DFT (PBEsol) predicts that CdSnSb$_{2}$ in R3m has a density of states within about 0.4 eV of the Fermi level of 0.235 states/eV per atom.
When FeNi3 (Pm-3m) is measured, the ordered moment is 2.97 μB (for Fe, neutron diffraction). SCAN gives L12 FeNi$_{3}$ in Pm-3m a density of states within about 0.4 eV of the Fermi level of 0.593 states/eV per atom, a spin polarisation near the Fermi level of -55.16 % and a largest spin moment on one atom of 3.198 μB.
revPBE+D3(BJ) predicts that a neutral rubidium vacancy defect in Cs$_{2}$Rb in Fmmm (27-atom simulation cell) has a density of states within about 0.4 eV of the Fermi level of 1.078 states/eV per atom.
DFT (r2SCAN) gives a chromium dopant on a tungsten site in W$_{2}$MoSi$_{6}$ in Fmmm (1-in-6 replacement) a density of states within about 0.4 eV of the Fermi level of 0.101 states/eV per atom.
DFT (PBE) gives a neutral antimony antisite on the indium site in In$_{2}$Ga$_{4}$P$_{3}$Sb$_{3}$ in Pmm2 (24-atom simulation cell) a density of states within about 0.4 eV of the Fermi level of 0.156 states/eV per atom.
DFT (PBEsol) predicts that Zr substituting for Li in LiMg7 in P-6m2 (11.1% Zr) has a density of states within about 0.4 eV of the Fermi level of 0.409 states/eV per atom.
DFT (PBEsol) gives a neutral nitrogen vacancy defect (site 3 of 4) in TaMoN$_{2}$ in P3m1 (32-atom simulation cell) a density of states within about 0.4 eV of the Fermi level of 0.338 states/eV per atom.
rev-vdW-DF2 predicts that an arsenic dopant on an antimony site in ZrTiAl$_{2}$Sb$_{2}$ in F222 (dopant: As, 12.5%) has a density of states within about 0.4 eV of the Fermi level of 0.468 states/eV per atom.
DFT (PBE) gives Pb$_{2}$GeSi$_{5}$ in Cmm2 a density of states within about 0.4 eV of the Fermi level of 0.112 states/eV per atom.
DFT (LDA) predicts that Si2CGe in Pm has a density of states within about 0.4 eV of the Fermi level of 0.136 states/eV per atom.
AM05 predicts that a neutral niobium antisite on the tantalum site in TaNbW$_{2}$C$_{4}$ in P3m1 (32-atom simulation cell) has a density of states within about 0.4 eV of the Fermi level of 0.355 states/eV per atom.
DFT (PBEsol) predicts that a neutral indium vacancy defect in Ag$_{6}$ZnIn in P4/mmm (32-atom simulation cell) has a density of states within about 0.4 eV of the Fermi level of 0.294 states/eV per atom.
WC gives a neutral Zn-on-Ag antisite in Ag3Zn in Pm-3m (32-atom cell) a density of states within about 0.4 eV of the Fermi level of 0.280 states/eV per atom.
LAK gives a neutral titanium interstitial in TiTaSi$_{2}$ in R-3m (28-atom simulation cell) a density of states within about 0.4 eV of the Fermi level of 0.533 states/eV per atom.
DFT (PBEsol) gives Bi substituting for Ge (site 4 of 6) in SnGe6Pb in P3m1 (1 in 24) a density of states within about 0.4 eV of the Fermi level of 0.169 states/eV per atom.
DFT (r2SCAN) gives a neutral Ti vacancy in Zr3TiC4 in Pm-3m (32-atom cell) a density of states within about 0.4 eV of the Fermi level of 0.283 states/eV per atom.